DFT results

r²SCAN+rVV10 run on cubic Bi2MgS4 [Fd-3m], neutral V_S defect, at the S-rich extreme finished: defect formation energy = 2.19 eV
a fit to the RPA's screening (on r²SCAN's bands) run on CdCl2 [P-3m1] finished: screening wavenumber = 1.32 Å⁻¹
DFT (r2SCAN) run on trigonal Hf2Ti3N4 [P-3m1] finished: formation energy per atom = -1.73 eV atom⁻¹
DFT (r2SCAN) run on tetragonal SmNi2Si2 [I4/mmm] finished: bulk modulus K = 142 GPa
DFT (r2SCAN) run on triclinic Ti5CN3 [P1] finished: volume = 10.6 Å³/atom
DFT (r2SCAN) run on triclinic CaPd2O5 [P-1], He_i defect (remark: in a cell of 16 atoms) finished: binding energy (BE) of one additional He atom = -0.43 eV, V(host + one He atom) − V(host) = 3.4 Å3
r²SCANh run on monoclinic RhTa7Nb7ReO40 [Cm] finished: formation energy per atom = -2.69 eV atom⁻¹
r²SCAN+rVV10 run on orthorhombic KCuSe [Pnma] finished: G = 13 GPa, Young's modulus E = 33 GPa
r²SCAN+U run on trigonal Ni(IO3)2 [P3] finished: volume = 14.2 Å³/atom
DFT (r2SCAN) run on tetragonal CaGdTl2 [P4/mmm] finished: lowest energy among non-FM spin configurations, referenced to FM = -10 meV per magnetic atom
DFT (r2SCAN) run on rhombohedral ordered MgTe0.25Se0.75 [R-3m] finished: theoretical density = 4.38 g/cc, formation energy ΔE_cp relative to the most competing phases = 52 meV per atom, cohesive energy E_c = 3.41 eV atom⁻¹
DFT (r2SCAN) run on NaGaGeO4 [I-4], (112) surface finished: surface energy per unit area = 1.16 J m-2
hybrid DFT (HSE06) run on orthorhombic SrB2O4 [Pbcn] finished: volume = 12.4 Å³/atom; vs observed: volume 12.26 Å³/atom (293 K, diffraction)
DFT (r2SCAN) run on monoclinic SiPN3 [Cc] finished: bulk modulus K = 148 GPa
r²SCAN+U run on trigonal MnAs2O6 (10-12) [P-31m], on: cation finished: ΔE_ads(H2O) at a metal/metalloid cation site = -1.06 eV, ΔE_ads(NH3) at a metal/metalloid cation site = -1.32 eV, adsorption energy difference (H2O minus NH3) at a metal or metalloid cation site = 0.25 eV
DFT (r2SCAN) run on tetragonal Ti3Cd2Al [P4mm] finished: theoretical density = 6.10 g/cc, formation energy ΔE_cp relative to the most competing phases = 84 meV per atom, cohesive energy E_c = 3.41 eV atom⁻¹, electronic density of states at the Fermi level N(E_F) = 0.50 per eV per atom